Computed values

Si4C3Ge (space group P3m1), at 4.5 GPa; rev-vdW-DF2; calculated E_g 0.00 eV
otavite (cadmium(II) carbonate) (space group R3̄c, rhombohedral); MS2; calculated E_g 3.15 eV
PbZnSe2 (space group P-6m2); HSE06 (remark: doubtful: the step to a band edge, which was taken from another method's bands, may not hold here); calculated E_g 0.49 eV
willemite-II Si3N4 (space group I-43d), -1% uniaxial strain along [001]; r2SCAN; calculated E_g 4.64 eV; vs experiment: unstrained Si3N4 (amorphous): band gap = 5.0 eV (stoichiometric)
TiSi3O8 (space group P3), at 1.5 GPa; PBE; calculated E_g 4.22 eV
In3GaAs4 (space group R3m); r2SCAN (remark: doubtful: the gap is so narrow that the bands may be crossed or inverted); calculated E_g 0.02 eV; vs experiment: In0.75Ga0.25As (alloy, F-43m): band gap = 0.57 eV (12 K, band-to-band photoluminescence peak)
ordered Ge₀.₅Si₀.₅O₂ (space group F4̄3m, cubic); B3LYP; calculated E_g 6.25 eV
Ba₂FeVO₆ (barium iron vanadium oxide) (space group Pmm2, orthorhombic), -0.8% uniaxial strain along [100]; PBEsol; calculated E_g 0.00 eV
Al1 B3 P4 (space group Pmm2, orthorhombic); HSE06@PBE; calculated E_g 1.34 eV
Cs6CoZnCl10 (space group I-42m), -2.4% uniaxial strain along [110]; revPBE; calculated E_g 1.16 eV
Ge3Si3N8 (space group Pm); PBE0@PBE; calculated E_g 5.28 eV
Mo2 S1 Se2 Te1 (space group P3m1, trigonal), +1.5% biaxial strain in the (0001) plane, other dimensions held; rSCAN; calculated E_g 0.44 eV